DFT-LDA run on C [R-3m], sheet, 2 layers (remark: doubtful) finished: WF = 4.50 eV; vs measured: C (graphene, P63/mmc): work function 4.6 eV (monolayer)
DFT (PBE) run on ordered Sc0.5In0.5N(110) surface [P4/mmm], d_slab = 6.8 Å finished: WF = 3.61 eV
DFT (PBE) run on HfNi2Si2(100) surface [I4/mmm], d_slab = 7.5 Å finished: WF = 4.68 eV
DFT (PBE) run on HfZrN2 [P4/mmm], (110) surface, 4.6 Å film finished: WF = 2.83 eV
PBE+D3(BJ) run on antimony phosphide [Aem2], atomically thin sheet, 3-layer (remark: doubtful) finished: WF = 3.75 eV
DFT (r2SCAN) run on LaIrNiAs2(100) surface [P4/nmm], d_slab = 8.7 Å finished: WF = 4.06 eV
DFT (PBE) run on manganese(II) oxide, (001)-oriented film, about 11 Å thick, with copper in place of the outermost manganese finished: WF = 4.47 eV
r2SCAN+rVV10 run on WMo [Cmmm], (010) surface, 6.7 Å film finished: WF = 4.86 eV
DFT (PBEsol) run on AlCu(10-10) surface [R-3m], d_slab = 7.1 Å finished: WF = 4.34 eV
DFT (PBE) run on V2CN(110) surface [P4/mmm], d_slab = 6.2 Å finished: WF = 3.97 eV
AM05 run on CoNiAlAs [Pmc21], (010) surface, 5.7 Å film finished: WF = 4.07 eV
revPBE run on CoNiSi2 [P21], (001) surface, 13.3 Å film finished: WF = 4.54 eV
revPBE run on 3R-tantalum disulfide, atomically thin sheet, 4-layer finished: WF = 5.89 eV; vs measured: TaS2 (P63/mmc): work function 5.6 eV
rev-vdW-DF2 run on GeSb2Te4 [R3m], sheet, 2 layers (remark: doubtful) finished: WF = 5.28 eV
DFT (PBE) run on calcium digermanide(11-20) surface [P-3m1], d_slab = 14.2 Å (remark: doubtful: the k-mesh, or the interpolation on it, may be too coarse) finished: WF = 4.04 eV
DFT (PBE) run on TiSnS4 [P2/m], atomically thin sheet, 4-layer finished: WF = 6.27 eV